Q: What does GGA-PBE give for NbAs (#109)?
A: The volume per atom is 17.7 A^3/atom.
When it is measured, the volume is 17.39 Å³/atom (diffraction).

Q: What does SevenNet-0 (machine-learned potential) give for ordered Mg<sub>0.6</sub>Zn<sub>0.4</sub>O (#166)?
A: The volume per atom is 9.9 A^3/atom.

Q: What does PET-OMat-S+D3(BJ) (machine-learned potential) give for cubic Na<sub>3</sub>PS<sub>4</sub>?
A: The volume per atom is 20.1 A^3/atom.
When Na3PS4 (P-421c) is measured, the volume is 21.44 Å³/atom (300 K, diffraction).

Task: estimate the SCAN result for ZrHfSiGeO<sub>8</sub> (#119).
Answer: volume per atom 11.2 A^3/atom

Task: estimate the GGA-PBE result for CuAu-ordered AlInAs2 (P-4m2).
Answer: volume per atom 26.3 A^3/atom

Q: What does PET-OMat-S (machine-learned potential) give for Ir<sub>3</sub>Co (#221)?
A: The volume per atom is 13.6 A^3/atom.

Q: What does MEAM (force field) give for NiFeMn (#156)?
A: The volume per atom is 11.7 A^3/atom.

Q: What does PET-MAD-S 1.6 (machine-learned potential) give for NiCo<sub>2</sub>Si<sub>6</sub> (#139)?
A: The volume per atom is 12.6 A^3/atom.

Q: What does MACE-MPA-0 (machine-learned potential) give for Mg2AlInP2O10 (P21)?
A: The volume per atom is 13.7 A^3/atom.

Q: What does CHGNet 0.3.0 (machine-learned potential) give for full-Heusler Rh<sub>2</sub>MnGe?
A: The volume per atom is 14.1 A^3/atom.

Task: estimate the GGA-PBE result for NbSb<sub>2</sub>O<sub>3</sub> (#123).
Answer: volume per atom 16.0 A^3/atom

Task: estimate the PET-OMAD-S (machine-learned potential) result for Al<sub>3</sub>GaN<sub>3</sub>P (#156).
Answer: volume per atom 12.7 A^3/atom

Q: What does LDA give for zinc-blende CdS (#216)?
A: The volume per atom is 23.7 A^3/atom.
Experimentally, it has a volume of 24.81 Å³/atom (diffraction).

Q: What does RPBE give for ordered Hf<sub>0.5</sub>Zr<sub>0.5</sub>O<sub>2</sub> (#7)?
A: The volume per atom is 12.2 A^3/atom.

Task: estimate the LDA result for ScCu2InO4 (P-3m1).
Answer: volume per atom 12.7 A^3/atom

Q: What does PET-MAD-S 1.6 (machine-learned potential) give for HfZr2W3N6 (P3)?
A: The volume per atom is 11.7 A^3/atom.